Compound; Space group; System; lab value; Theory; Remark; Result
metallic silver; -; -; volume 17.05 Å³/atom (293 K, diffraction); PET-OMAD-S (machine-learned potential); -; V/N 16.6 Å^3/atom
Sc5VN6 (scandium vanadium nitride); P-3m1; -; -; DFT (PBE); -; V/N 11.0 Å^3/atom
Cd3InPAs2; P-6m2; in the Zn3InPAs2 lattice; -; DFT (PBE); -; density of states within about 0.2 eV of the Fermi energy 0.342 states/eV per atom
Ir-Al compound Ir3Al; Pm-3m; -; -; r2SCAN meta-GGA; -; V/N 14.1 Å^3/atom
GeSi4C4Sn; Imm2; -1.5% biaxial strain in the (001) plane; -; DFT (PBEsol); -; average of the two in-plane principal stresses (tension taken as positive) -4.422 GPa
Mg5CdO6 (magnesium cadmium oxide); Cmmm; -; -; BLYP; doubtful: it includes the strain energy of another functional's geometry; enthalpy of formation -2.57 eV per atom
W3MoS8; P-6m2; +1% uniaxial strain along [1-100]; Mo0.25W0.75S2 (alloy, P63/mmc): band gap 2.27 eV (1 layer, 300 K, scanning tunnelling spectroscopy); GFN1-xTB (tight binding); -; calculated VBM–CBM gap 0.73 eV
Na3SbS4; I-43m; at 1 GPa; Na3SbS4 (I-43m) at ambient pressure: melting point 894 K (DSC); r2SCAN meta-GGA; -; "direction-averaged hole mass mh (harmonic mean) 0.948 m₀; temperature of fusion (T_fus) 989.7 K"
Ti3GeS4O; P-6m2; in the V3GeS4O lattice; -; DFT (PBE); -; density of states within about 0.2 eV of the Fermi energy 0.636 states/eV per atom
ordered Al0.75Ga0.25N; Pm-3m; (001) in-plane biaxial strain of +2.25%; Al0.75Ga0.25N (alloy, wurtzite, P63mc): band gap 5.25 eV (film, 300 K, deep-UV photoluminescence); GW (G0W0@PBEsol); -; calculated VBM–CBM gap 2.99 eV
WMo6; Fmmm; +2.25% biaxial strain in the (001) plane, other dimensions held; -; PET-OMat-S (machine-learned potential); -; "strain-induced change in total energy 27.22 meV/atom; average of the two in-plane principal stresses (tension taken as positive) 11.56 GPa"
VSiC2; P3m1; -; -; PET-MAD-S 1.6 (machine-learned potential); without LO-TO splitting; highest Γ-point phonon frequency 822 cm^-1
Na4AgF3Br2; Immm; -1% [010] uniaxial strain; -; DFT (PBEsol); -; "strain-induced change in total energy 0.266 meV/atom; stress along the uniaxial loading direction (positive for tension) -0.474 GPa"
AgCu2I3 (silver copper iodide); I-4m2; -; -; DFT (PBEsol); -; electron effective mass 0.14 m₀
BaSrZr2O6 (barium strontium zirconium oxide); P4/mmm; ordered, space group P4/mmm, 33% unlike pairs; -; DFT (PBEsol); -; V/N 14.4 Å^3/atom
WNbVSi6 (tungsten niobium vanadium silicide); P2; -; -; DFT (PBE); doubtful: the k-mesh, or the interpolation on it, may be too coarse; density of states within about 0.2 eV of the Fermi energy 0.378 states/eV per atom
Ni-Ag compound NiAg9; P-6m2; -; -; r2SCAN meta-GGA; -; "D_calc 10.24 g/cm3; mean nearest-neighbor separation 2.811 Å; unit-cell parameter a 2.869 Å; unit-cell edge length c 23.42 Å; mean bond length between the Ag site and its 12 nearest neighbours 2.880 Å"
Y4AlGaN6 (yttrium aluminum gallium nitride); Cm; -; -; r2SCAN meta-GGA; -; V/N 15.3 Å^3/atom
ZrTiPt2Si4; Pm; +1.5% biaxial strain in the (010) plane; -; DFT (PBE); -; "unit-cell parameter a 5.335 Å; b lattice parameter 3.987 Å; unit-cell edge length c 5.834 Å; D_calc 8.586 g/cm3; mean nearest-neighbor separation 2.570 Å; shortest center-to-vertex distance in the Pt coordination polyhedron 2.516 Å"
potassium trifluoronickelate; P4/mmm; pressure: 1.5 GPa; KNiF3 (cubic, Pm-3m) at ambient pressure: ordered moment 2.2 μB (for Ni, 4.2 K); r2SCAN meta-GGA; -; max. atomic spin moment ms 1.763 μ_B
NbWSe4 (niobium tungsten selenide); P-6m2; -; -; vdW-DF-cx; -; density of states within about 0.2 eV of the Fermi energy 0.468 states/eV per atom
NaCuH2S2; Pccm; (010) in-plane biaxial strain of +1%; -; PET-OMat-S+D3(BJ) (machine-learned potential); doubtful: it relaxed to a cell whose proportions differ from the given one's by over 8%; V/N 15.4 Å^3/atom
Fe3C4 (iron carbide); Fd-3m; in the Fe3O4 lattice; -; DFT (PBE); -; net magnetic moment μ 0.50 μB per atom
Hf-Sc-W-Mo compound HfScW2Mo2; Imm2; -; -; PET-MAD-S 1.6 (machine-learned potential); -; V/N 18.2 Å^3/atom
ordered W0.375Mo0.625N; Cm; +1% [001] uniaxial strain; -; PET-OMat-S (machine-learned potential); -; "strain-induced change in total energy -0.144 meV/atom; stress along the uniaxial loading direction (positive for tension) 6.710 GPa"
molybdenum; -; -; shear modulus 116 GPa (bcc), Young's modulus 320 GPa (fiber), C11 460 GPa (bcc, single crystal, 298 K), C12 176 GPa (bcc, single crystal, 298 K); DFT (PBEsol); -; "density of states within about 0.2 eV of the Fermi energy 0.626 states/eV per atom; average Fermi velocity 7.924 10⁵ m/s; shear modulus (VRH average) 125.1 GPa; aggregate Young's modulus Y (VRH) 326.5 GPa; elastic tensor component C11 488.1 GPa; elastic tensor component C12 173.2 GPa"
cubic calcium titanium trioxide; Pm-3m; -; CaTiO3 (orthorhombic perovskite, Pnma): band gap 3.5 eV; GW (G0W0@PBE); -; calculated VBM–CBM gap 3.40 eV
ruthenium tetraoxide; P-43n; (111) in-plane biaxial strain of +1.2%; -; PET-MAD-S 1.6+D3(BJ) (machine-learned potential); -; "strain-induced change in total energy 0.141 meV/atom; average of the two in-plane principal stresses (tension taken as positive) 0.157 GPa"
PtCoSi2 (platinum cobalt silicide); Pmc21; +2.4% [100] uniaxial strain, lateral dimensions fixed; -; DFT (PBEsol); -; density of states within about 0.2 eV of the Fermi energy 0.209 states/eV per atom
LiCoF4; P21/c; -2% uniaxial strain along [010]; unstrained LiCoF4 (P21/c): volume 10.65 Å³/atom (diffraction); DFT (PBE); -; V/N 11.1 Å^3/atom
InAlAsSb; Pmm2; -3% biaxial strain in the (100) plane; -; PET-OMAD-S (machine-learned potential); -; V/N 27.4 Å^3/atom
ordered AuIn1.25Ga0.75; P-43m; -; -; AM05; -; density of states within about 0.4 eV of the Fermi energy 0.330 states/eV per atom